Calculated properties

Calculations on Al5P3As2 (R3m) with GFN1-xTB (tight binding) yield a polycrystalline shear modulus in the Voigt-Reuss-Hill approximation of 34.16 GPa, an E$_{Hill}$ of 87.93 GPa, an elastic stiffness constant C$_{11}$ of 122.7 GPa, an elastic stiffness constant C$_{12}$ of 46.67 GPa, an elastic stiffness constant C$_{13}$ of 37.79 GPa and an elastic stiffness constant C$_{33}$ of 130.1 GPa.
Calculations on rock-salt ZrN (Fm-3m) with SevenNet-l3i5 (machine-learned potential) yield a polycrystalline shear modulus in the Voigt-Reuss-Hill approximation of 120.9 GPa, an E$_{Hill}$ of 310.7 GPa, an elastic stiffness constant C$_{11}$ of 467.1 GPa, an elastic stiffness constant C$_{12}$ of 127.0 GPa and an elastic stiffness constant C$_{44}$ of 95.99 GPa. When it is measured, the shear modulus is 160 GPa, the Young's modulus is 510 GPa (fcc), the C11 is 471 GPa (rock salt), the C12 is 88 GPa (295 K, neutron scattering) and the C44 is 138 GPa (295 K, neutron scattering).
With SevenNet-l3i5 (machine-learned potential), we obtain for lithium scandium oxide (R-3m) a polycrystalline shear modulus in the Voigt-Reuss-Hill approximation of 56.95 GPa, an E$_{Hill}$ of 146.7 GPa, a maximum phonon frequency at Γ (simulation cell) of 550.6 cm-1, a ν$_{H}$ of 0.288, an aggregate compressional wave velocity V$_{P}$ of 7.569 km/s and a transverse acoustic velocity v$_{T}$ in polycrystalline form of 4.130 km/s.
With MACE-MPA-0 (machine-learned potential), we obtain for Ag$_{6}$ScAl$_{5}$O$_{12}$ (P-31m) a polycrystalline shear modulus in the Voigt-Reuss-Hill approximation of 65.49 GPa, an E$_{Hill}$ of 171.6 GPa, an elastic stiffness constant C$_{11}$ of 260.8 GPa, an elastic stiffness constant C$_{12}$ of 87.13 GPa, an elastic stiffness constant C$_{13}$ of 62.95 GPa and an elastic stiffness constant C$_{33}$ of 433.3 GPa.
Calculations on HfNbTi$_{2}$O$_{8}$ (Cm) with SevenNet-l3i5 (machine-learned potential) yield a polycrystalline shear modulus in the Voigt-Reuss-Hill approximation of 41.77 GPa, an E$_{Hill}$ of 115.5 GPa, a ν$_{H}$ of 0.382, an aggregate compressional wave velocity V$_{P}$ of 6.561 km/s, a transverse acoustic velocity v$_{T}$ in polycrystalline form of 2.867 km/s and a θ$_{D}$ from the mean sound velocity of 405.0 K.
With PET-OMat-S (machine-learned potential), we obtain for HfWCSi (R3m) a polycrystalline shear modulus in the Voigt-Reuss-Hill approximation of 36.70 GPa, an E$_{Hill}$ of 103.4 GPa, an elastic stiffness constant C$_{11}$ of 259.7 GPa, an elastic stiffness constant C$_{12}$ of 139.3 GPa, an elastic stiffness constant C$_{13}$ of 154.4 GPa and an elastic stiffness constant C$_{33}$ of 280.6 GPa.
With PET-OMat-S (machine-learned potential), we obtain for BaLa2Zr (P-6m2) a polycrystalline shear modulus in the Voigt-Reuss-Hill approximation of 7.57 GPa, an E$_{Hill}$ of 20.34 GPa, an elastic stiffness constant C$_{11}$ of 34.25 GPa, an elastic stiffness constant C$_{12}$ of 25.52 GPa, an elastic stiffness constant C$_{13}$ of 8.06 GPa and an elastic stiffness constant C$_{33}$ of 43.29 GPa.
With PET-MAD-S 1.6 (machine-learned potential), we obtain for Mo$_{2}$P$_{3}$F$_{3}$ (Cmmm) a polycrystalline shear modulus in the Voigt-Reuss-Hill approximation of 43.36 GPa, an E$_{Hill}$ of 113.6 GPa, a ν$_{H}$ of 0.310, an aggregate compressional wave velocity V$_{P}$ of 6.713 km/s, a transverse acoustic velocity v$_{T}$ in polycrystalline form of 3.524 km/s and a θ$_{D}$ from the mean sound velocity of 430.0 K.
Calculations on MoCrB8 (C2/m) with PET-OMat-S (machine-learned potential) yield a polycrystalline shear modulus in the Voigt-Reuss-Hill approximation of 230.1 GPa and an E$_{Hill}$ of 531.4 GPa.
With GFN1-xTB (tight binding), we obtain for 3R-tungsten(IV) sulfide (R3m) (remark: doubtful: it relaxed to a cell whose proportions differ from the given one's by over 8%) a polycrystalline shear modulus in the Voigt-Reuss-Hill approximation of 38.55 GPa, an E$_{Hill}$ of 95.84 GPa, an elastic stiffness constant C$_{11}$ of 207.2 GPa, an elastic stiffness constant C$_{12}$ of 40.01 GPa and an elastic stiffness constant C$_{13}$ of 15.39 GPa. When WS2 (P63/mmc) is measured, the Young's modulus is 302.4 GPa (monolayer).
With PBE, we obtain for NiWF6 (R-3) (remark: doubtful) a polycrystalline shear modulus in the Voigt-Reuss-Hill approximation of 21.42 GPa, an E$_{Hill}$ of 56.75 GPa, an elastic stiffness constant C$_{11}$ of 76.01 GPa, an elastic stiffness constant C$_{12}$ of 31.42 GPa, an elastic stiffness constant C$_{13}$ of 46.69 GPa and an elastic stiffness constant C$_{33}$ of 95.63 GPa.
With PBE, we obtain for In3P2Sb (P3m1) (remark: doubtful) a polycrystalline shear modulus in the Voigt-Reuss-Hill approximation of 21.18 GPa, an E$_{Hill}$ of 55.50 GPa, an elastic stiffness constant C$_{11}$ of 77.66 GPa, an elastic stiffness constant C$_{12}$ of 39.43 GPa, an elastic stiffness constant C$_{13}$ of 26.65 GPa and an elastic stiffness constant C$_{33}$ of 97.64 GPa.
Calculations on Pb$_{3}$SeTe$_{2}$ (P-3m1) with CHGNet 0.3.0 (machine-learned potential) yield a polycrystalline shear modulus in the Voigt-Reuss-Hill approximation of 3.06 GPa, an E$_{Hill}$ of 8.88 GPa, an elastic stiffness constant C$_{11}$ of 35.39 GPa, an elastic stiffness constant C$_{12}$ of 29.52 GPa, an elastic stiffness constant C$_{13}$ of 28.61 GPa and an elastic stiffness constant C$_{33}$ of 34.97 GPa.
With revPBE, we obtain for half-Heusler ZrPdSn a polycrystalline shear modulus in the Voigt-Reuss-Hill approximation of 54.17 GPa, an E$_{Hill}$ of 140.2 GPa, an elastic stiffness constant C$_{11}$ of 173.4 GPa, an elastic stiffness constant C$_{12}$ of 83.70 GPa and an elastic stiffness constant C$_{44}$ of 61.47 GPa.
With PET-MAD-S 1.6+D3(BJ) (machine-learned potential), we obtain for copper aluminium ditelluride (P3m1) a polycrystalline shear modulus in the Voigt-Reuss-Hill approximation of 21.10 GPa, an E$_{Hill}$ of 55.87 GPa, an elastic stiffness constant C$_{11}$ of 85.61 GPa, an elastic stiffness constant C$_{12}$ of 42.78 GPa, an elastic stiffness constant C$_{13}$ of 29.17 GPa and an elastic stiffness constant C$_{33}$ of 102.5 GPa.
With PBE, we obtain for FeSi-type ruthenium monosilicide (P2$_{1}$3) a polycrystalline shear modulus in the Voigt-Reuss-Hill approximation of 100.4 GPa, an E$_{Hill}$ of 259.5 GPa, an elastic stiffness constant C$_{11}$ of 293.3 GPa, an elastic stiffness constant C$_{12}$ of 164.9 GPa and an elastic stiffness constant C$_{44}$ of 135.6 GPa.
With PET-OMat-S (machine-learned potential), we obtain for WNbCo$_{6}$ (P4/mmm) a polycrystalline shear modulus in the Voigt-Reuss-Hill approximation of 122.6 GPa, an E$_{Hill}$ of 311.1 GPa, an elastic stiffness constant C$_{11}$ of 333.3 GPa, an elastic stiffness constant C$_{12}$ of 168.9 GPa, an elastic stiffness constant C$_{13}$ of 168.8 GPa and an elastic stiffness constant C$_{33}$ of 333.7 GPa.
Calculations on Pb$_{2}$HfTiO$_{6}$ (Imm2) with MACE-MPA-0 (machine-learned potential) yield a polycrystalline shear modulus in the Voigt-Reuss-Hill approximation of 49.92 GPa, an E$_{Hill}$ of 131.0 GPa, a ν$_{H}$ of 0.312, an aggregate compressional wave velocity V$_{P}$ of 4.535 km/s, a transverse acoustic velocity v$_{T}$ in polycrystalline form of 2.371 km/s and a θ$_{D}$ from the mean sound velocity of 329.4 K.
With MACE-MPA-0 (machine-learned potential), we obtain for Mn$_{4}$Ga$_{3}$Al (Pmmm) a polycrystalline shear modulus in the Voigt-Reuss-Hill approximation of 59.70 GPa and an E$_{Hill}$ of 155.3 GPa.
With SevenNet-0+D3(BJ) (machine-learned potential), we obtain for Al2InGaSe6 (R3) a polycrystalline shear modulus in the Voigt-Reuss-Hill approximation of 19.34 GPa, an E$_{Hill}$ of 53.58 GPa, an elastic stiffness constant C$_{11}$ of 116.7 GPa, an elastic stiffness constant C$_{12}$ of 78.07 GPa, an elastic stiffness constant C$_{13}$ of 52.97 GPa and an elastic stiffness constant C$_{33}$ of 105.2 GPa.
With PET-OMat-S (machine-learned potential), we obtain for PbHgSSe (P4/mmm) a polycrystalline shear modulus in the Voigt-Reuss-Hill approximation of 20.66 GPa, an E$_{Hill}$ of 54.48 GPa, an elastic stiffness constant C$_{11}$ of 84.04 GPa, an elastic stiffness constant C$_{12}$ of 47.54 GPa, an elastic stiffness constant C$_{13}$ of 28.68 GPa and an elastic stiffness constant C$_{33}$ of 76.06 GPa.
Calculations on fluorite-type dibismuth tetroxide with PET-MAD-S 1.6 (machine-learned potential) yield a polycrystalline shear modulus in the Voigt-Reuss-Hill approximation of 71.89 GPa, an E$_{Hill}$ of 177.4 GPa, an elastic stiffness constant C$_{11}$ of 258.1 GPa, an elastic stiffness constant C$_{12}$ of 37.40 GPa, an elastic stiffness constant C$_{44}$ of 53.60 GPa and a ν$_{H}$ of 0.234.
Calculations on Ni$_{8}$GeSi$_{7}$ (Pm) with GFN1-xTB (tight binding) (remark: doubtful: it relaxed to a cell whose proportions differ from the given one's by over 8%) yield a polycrystalline shear modulus in the Voigt-Reuss-Hill approximation of 24.93 GPa and an E$_{Hill}$ of 68.68 GPa.
Calculations on cadmium metastannate (R32) with PBE+D3(BJ) yield a polycrystalline shear modulus in the Voigt-Reuss-Hill approximation of 47.95 GPa, an E$_{Hill}$ of 129.1 GPa, an elastic stiffness constant C$_{11}$ of 230.1 GPa, an elastic stiffness constant C$_{12}$ of 139.3 GPa and an elastic stiffness constant C$_{13}$ of 90.01 GPa.
With PET-OMat-S (machine-learned potential), we obtain for CaMoSe₂Cl (I4̄m2, tetragonal) a polycrystalline shear modulus in the Voigt-Reuss-Hill approximation of 9.62 GPa, an E$_{Hill}$ of 26.74 GPa, an elastic stiffness constant C$_{11}$ of 43.54 GPa, an elastic stiffness constant C$_{12}$ of 30.14 GPa, an elastic stiffness constant C$_{13}$ of 37.44 GPa and an elastic stiffness constant C$_{33}$ of 99.92 GPa.
With EAM (force field), we obtain for Pt$_{2}$CuAl (I-4m2) a polycrystalline shear modulus in the Voigt-Reuss-Hill approximation of 60.50 GPa, an E$_{Hill}$ of 165.5 GPa, an elastic stiffness constant C$_{11}$ of 261.9 GPa, an elastic stiffness constant C$_{12}$ of 179.8 GPa, an elastic stiffness constant C$_{13}$ of 184.7 GPa and an elastic stiffness constant C$_{33}$ of 254.3 GPa.
Calculations on CaTi2Pb2 (P4/nmm) with MACE-MPA-0 (machine-learned potential) (remark: doubtful: it relaxed to a cell whose proportions differ from the given one's by over 8%) yield a polycrystalline shear modulus in the Voigt-Reuss-Hill approximation of 12.70 GPa, an E$_{Hill}$ of 35.08 GPa, an elastic stiffness constant C$_{11}$ of 52.27 GPa, an elastic stiffness constant C$_{12}$ of 50.65 GPa, an elastic stiffness constant C$_{13}$ of 36.90 GPa and an elastic stiffness constant C$_{33}$ of 94.32 GPa.
With PET-MAD-S 1.6 (machine-learned potential), we obtain for ZrMoN2 (P-6m2) a polycrystalline shear modulus in the Voigt-Reuss-Hill approximation of 148.8 GPa, an E$_{Hill}$ of 363.6 GPa, an elastic stiffness constant C$_{11}$ of 419.1 GPa, an elastic stiffness constant C$_{12}$ of 147.0 GPa, an elastic stiffness constant C$_{13}$ of 88.19 GPa and an elastic stiffness constant C$_{33}$ of 472.3 GPa.
With PBEsol, we obtain for CsCl-type caesium bromide (Pm-3m) a polycrystalline shear modulus in the Voigt-Reuss-Hill approximation of 9.54 GPa, an E$_{Hill}$ of 23.84 GPa, an elastic stiffness constant C$_{11}$ of 31.27 GPa, an elastic stiffness constant C$_{12}$ of 8.24 GPa and an elastic stiffness constant C$_{44}$ of 8.40 GPa. Measurements on CsBr (Pm-3m) find a shear modulus of 8.6 GPa, a Young's modulus of 22 GPa, a C11 of 30.63 GPa (CsCl type, single crystal, 298 K, adiabatic), a C12 of 8.07 GPa (CsCl type, single crystal, 298 K, adiabatic) and a C44 of 7.6 GPa (CsCl type, single crystal, 286 K).
Calculations on NaLiAsPN4 (I-4) with PET-OMAD-S (machine-learned potential) yield a polycrystalline shear modulus in the Voigt-Reuss-Hill approximation of 62.35 GPa, an E$_{Hill}$ of 156.9 GPa, an elastic stiffness constant C$_{11}$ of 226.9 GPa, an elastic stiffness constant C$_{12}$ of 35.35 GPa, an elastic stiffness constant C$_{13}$ of 86.49 GPa and an elastic stiffness constant C$_{33}$ of 121.1 GPa.
Calculations on fluorite-type cobalt disilicide with SevenNet-l3i5 (machine-learned potential) yield a polycrystalline shear modulus in the Voigt-Reuss-Hill approximation of 32.98 GPa, an E$_{Hill}$ of 93.30 GPa, an elastic stiffness constant C$_{11}$ of 202.7 GPa, an elastic stiffness constant C$_{12}$ of 171.6 GPa and an elastic stiffness constant C$_{44}$ of 54.32 GPa. When it is measured, the Young's modulus is 160 GPa, the C11 is 225 GPa (single crystal, 298 K, ultrasonic), the C12 is 138 GPa (single crystal, 298 K, ultrasonic) and the C44 is 84 GPa (single crystal, 298 K, ultrasonic).
Calculations on YSc$_{2}$In$_{3}$N$_{6}$ (Cm) with PET-OMat-S (machine-learned potential) yield a polycrystalline shear modulus in the Voigt-Reuss-Hill approximation of 94.83 GPa, an E$_{Hill}$ of 238.5 GPa, a ν$_{H}$ of 0.258, an aggregate compressional wave velocity V$_{P}$ of 6.652 km/s, a transverse acoustic velocity v$_{T}$ in polycrystalline form of 3.801 km/s and a θ$_{D}$ from the mean sound velocity of 537.5 K.